Calculated properties

Q: What does optB88-vdW give for Y6ScInN8 (P2/m) (+1% biaxial strain in the (001) plane)?
A: The electron effective mass m* is 0.25 m0.

Q: What does DFT-PBEsol give for Ga1 In1 Mg1 O4 (R3m) (uniaxial strain ε = +0.5% along [0001])?
A: The electron effective mass m* is 0.24 m0.

Task: estimate the DFT (LDA) result for Cd3 S3 Se1 Zn1 (Imm2).
Answer: electron effective mass m* 0.09 m0

Task: estimate the r²SCAN+D3(BJ) result for In4 S1 Se3 (R3m) (pressurized to 2 GPa).
Answer: electron effective mass m* 0.10 m0

Task: estimate the DFT (LDA) result for Al5P2As2Sb (Imm2).
Answer: electron effective mass m* 0.37 m0

Q: What does DFT-PBE give for O8 Si1 Ti3 (C2/m) (remark: doubtful)?
A: The electron effective mass m* is 0.92 m0.

Task: estimate the LDA+U result for O6 Pb1 Sn1 Sr1 Ti1 (Pmmm).
Answer: electron effective mass m* 0.40 m0

Task: estimate the PBEsol+U result for Ge2 Hf1 O6 Ti1 (P4/mmm) (at the lattice parameters of Sn2HfTiO6).
Answer: electron effective mass m* 0.26 m0

Task: estimate the DFT-PBEsol result for Al2 As1 P1 (R3m) (pressurized to 2 GPa).
Answer: electron effective mass m* 0.31 m0

Q: What does DFT-r2SCAN give for C2 Si1 Ti1 (P3m1) (+2% equibiaxial strain in (0001)) (remark: doubtful)?
A: The electron effective mass m* is 0.91 m0.

As measured, unstrained WO3 (P21/c) has an electron mass of 0.9 m_e (298 K, approximate value).
Q: What does DFT-PBE give for γ-WO3 (+2% uniaxial deformation along [100], cell otherwise fixed)?
A: The electron effective mass m* is 0.38 m0.

Task: estimate the PBE+D3(BJ) result for SiPCl (P1) (+1.6% uniaxial strain along [001]) (remark: doubtful: it relaxed to a cell whose proportions differ from the given one's by over 8%).
Answer: electron effective mass m* 0.85 m0

Q: What does DFT-PBEsol give for Al2 La1 Lu1 O6 (R32)?
A: The electron effective mass m* is 1.70 m0.

Task: estimate the DFT-PBEsol result for Au1 C4 Rb4 Rh1 (P-3m1).
Answer: electron effective mass m* 0.30 m0

Task: estimate the PBE+D3(BJ) result for As2 O3 (P-3m1).
Answer: electron effective mass m* 0.29 m0

Q: What does r²SCAN+D3(BJ) give for SiBr4 (P21/c)?
A: The electron effective mass m* is 0.73 m0.

Q: What does DFT-PBE give for GeC2O6 (C222)?
A: The electron effective mass m* is 0.72 m0.

Q: What does DFT (LDA) give for HfPtS4 (P2/m)?
A: The electron effective mass m* is 0.45 m0.

Q: What does DFT-r2SCAN give for In1 N2 Sc1 (Cm)?
A: The electron effective mass m* is 0.53 m0.

Task: estimate the DFT-r2SCAN result for Nb1 O6 Pb2 Sc1 (P4/mmm) (remark: doubtful).
Answer: electron effective mass m* 0.47 m0

In the lab, ZnS (P63mc) shows an electron mass of 0.28 m_e (experimental value quoted from Madelung's 1992 compilation).
Q: What does DFT-PBEsol give for wurtzite ZnS (P63mc) (remark: doubtful)?
A: The electron effective mass m* is 0.17 m0.

Q: What does DFT-PBE give for Cd1 Ge1 Mg1 O6 Zr1 (R3)?
A: The electron effective mass m* is 0.36 m0.

In the lab, Si3N4 (amorphous) shows an electron mass of 0.5 m_e (film, approximate value).
Q: What does PW91 give for beta-Si3N4?
A: The electron effective mass m* is 0.50 m0.

Q: What does vdW-DF-cx give for In1 O3 Sc1 (P3m1) (+1.2% equibiaxial strain in (11-20))?
A: The electron effective mass m* is 0.34 m0.

Q: What does DFT-PBEsol give for Al2 Ga1 In1 Sb4 (Cm)?
A: The electron effective mass m* is 0.03 m0.

Task: estimate the DFT-PBEsol result for Al2GaBAs4 (P-42m) (+2.4% biaxial strain in the (001) plane, other dimensions held).
Answer: electron effective mass m* 0.21 m0

Q: What does r²SCAN+rVV10 give for InCl (I4/mmm)?
A: The electron effective mass m* is 0.48 m0.

Q: What does DFT-PBE give for a 2D form of Bi1 Sb3 Se3 Te3 (in-plane εxx = εyy = +1.2%)?
A: The electron effective mass m* is 0.10 m0.

Q: What does DFT-r2SCAN give for InGaS3 (C2/m) (+1% biaxial strain in the (001) plane, other dimensions held)?
A: The electron effective mass m* is 0.15 m0.

Q: What does DFT-PBEsol give for O5 Sb1 Ta1 (Pmmm)?
A: The electron effective mass m* is 0.41 m0.

Task: estimate the PBEsol+D3 result for Ga3AlO6 (Cm) (-1.6% uniaxial strain along [010]).
Answer: electron effective mass m* 0.26 m0

Q: What does DFT-PBEsol give for Ge3Si3N8 (Pm) (-1% biaxial strain in the (001) plane)?
A: The electron effective mass m* is 0.42 m0.